Q: What does MACE-MPA-0 (machine-learned potential) give for ZrOS in F-43m?
A: The average volume per atom is 16.1 Å3/atom.
As measured, ZrOS (P213) has a volume of 15.40 Å³/atom (diffraction).

Task: estimate the PET-OMAD-S (machine-learned potential) result for SiSn in I-4m2, #119.
Answer: average volume per atom 21.1 Å3/atom

Task: estimate the GFN1-xTB (tight binding) result for CoNiSi4 in C2/m (-1.5% uniaxial strain along [001]).
Answer: average volume per atom 14.1 Å3/atom

Task: estimate the SevenNet-0+D3(BJ) (machine-learned potential) result for CaBaHfZrO6 in Pm, #6 (+2% axial strain in the [100] direction).
Answer: average volume per atom 14.4 Å3/atom

Task: estimate the MACE-MPA-0 (machine-learned potential) result for NaBa3BiO6 in R-3c (+2% uniaxial strain along [1-100]).
Answer: average volume per atom 18.2 Å3/atom

Task: estimate the MACE-MPA-0 (machine-learned potential) result for zinc-blende AlP in F-43m, #216 (ε_biax = -0.8% in the (110) plane).
Answer: average volume per atom 20.5 Å3/atom

Q: What does MACE-MPA-0+D3(BJ) (machine-learned potential) give for InScAl2O6 in Cm, #8?
A: The average volume per atom is 11.0 Å3/atom.

Task: estimate the PET-OMat-S (machine-learned potential) result for FeTeSe in Pmn21, #31 (ε_biax = +2% in the (001) plane).
Answer: average volume per atom 19.5 Å3/atom

Q: What does Stillinger-Weber (force field) give for Zn5S4Se in R3m, #160?
A: The average volume per atom is 20.4 Å3/atom.

Q: What does DFT-LDA give for Tl2PbSnBr6 in P4/m, #83 (pressure: 4 GPa)?
A: The average volume per atom is 30.6 Å3/atom.

Task: estimate the DFT-LDA result for SnSi4CGe4 in R3m, #160.
Answer: average volume per atom 19.8 Å3/atom

Task: estimate the DFT-LDA result for Ta6CN2 in P312, #149 (-1.2% axial strain in the [0001] direction).
Answer: average volume per atom 13.0 Å3/atom

Task: estimate the PET-OMat-S (machine-learned potential) result for Cd2SeTe in R-3m, #166.
Answer: average volume per atom 26.3 Å3/atom

Task: estimate the PET-OMAD-S (machine-learned potential) result for LiAlW2O8 in P2, #3.
Answer: average volume per atom 10.3 Å3/atom

Q: What does PET-OMAD-S (machine-learned potential) give for In2Ga3P5 in R3m, #160 (pressure: 6 GPa)?
A: The average volume per atom is 20.7 Å3/atom.

Q: What does EAM (force field) give for Al2Cu in C2/m, #12 (ε_biax = +0.5% in the (001) plane)?
A: The average volume per atom is 13.6 Å3/atom.
As measured, unstrained Al2Cu (I4/mcm) has a volume of 14.96 Å³/atom (diffraction).

Task: estimate the DFT (PBEsol) result for Ga5AsSb4 in R3m, #160 (ε_biax = +1% in the (10-10) plane).
Answer: average volume per atom 27.7 Å3/atom

Task: estimate the DFT (PBEsol) result for Co6Pd in P-3m1, #164 (ε_biax = +1.5% in the (0001) plane).
Answer: average volume per atom 11.3 Å3/atom

Q: What does MACE-MPA-0 (machine-learned potential) give for La2Ag3Pd3Al4 in Amm2?
A: The average volume per atom is 19.7 Å3/atom.

Q: What does PET-OMAD-S (machine-learned potential) give for AgCuN in Cmce, #64 (remark: doubtful: it relaxed to a cell whose proportions differ from the given one's by over 8%)?
A: The average volume per atom is 12.4 Å3/atom.

Task: estimate the DFT (PBE) result for Mg2PbBiBr3 in P4/mmm.
Answer: average volume per atom 32.3 Å3/atom

Q: What does revPBE give for BiNiO3 in R3c, #161?
A: The average volume per atom is 11.9 Å3/atom.

Q: What does SevenNet-l3i5+D3(BJ) (machine-learned potential) give for Mg2In2O5 in C2/m?
A: The average volume per atom is 12.0 Å3/atom.

Q: What does PET-OMAD-S (machine-learned potential) give for Hf2TiMoN4 in R3m, #160 (ε_biax = +2.25% in the (11-20) plane)?
A: The average volume per atom is 10.8 Å3/atom.

Task: estimate the SevenNet-l3i5 (machine-learned potential) result for AgCuHgI4 in P222, #16 (ε_biax = +1.6% in the (100) plane).
Answer: average volume per atom 38.3 Å3/atom

Q: What does SevenNet-l3i5 (machine-learned potential) give for Co in Fm-3m (+1.5% uniaxial strain along [111])?
A: The average volume per atom is 11.1 Å3/atom.
Measurements on unstrained Co (Fm-3m) find a volume of 11.17 Å³/atom (diffraction).

Task: estimate the MACE-MPA-0 (machine-learned potential) result for PtAl4 in I4/m.
Answer: average volume per atom 15.5 Å3/atom

Q: What does MACE-MPA-0 (machine-learned potential) give for La2CuTiO6 in Fm-3m, #225?
A: The average volume per atom is 12.3 Å3/atom.

Q: What does PET-OMAD-S (machine-learned potential) give for BaSrHfTiO6 in Pmmm, #47 (ε_biax = -2% in the (100) plane)?
A: The average volume per atom is 12.7 Å3/atom.

Q: What does DFT (PBE) give for PbGe2SiO8 in C2, #5 (-0.5% axial strain in the [100] direction)?
A: The average volume per atom is 16.2 Å3/atom.

Task: estimate the GFN1-xTB (tight binding) result for Ti5S8 in C2/m, #12 (ε_biax = +1.2% in the (001) plane) (remark: doubtful: it relaxed to a cell whose proportions differ from the given one's by over 8%).
Answer: average volume per atom 18.0 Å3/atom

Q: What does PET-OMat-S (machine-learned potential) give for AuTe2Cl in Cmcm, #63 (+0.5% axial strain in the [100] direction)?
A: The average volume per atom is 28.4 Å3/atom.
As measured, unstrained AuTe2Cl (Cmcm) has a volume of 26.16 Å³/atom (diffraction).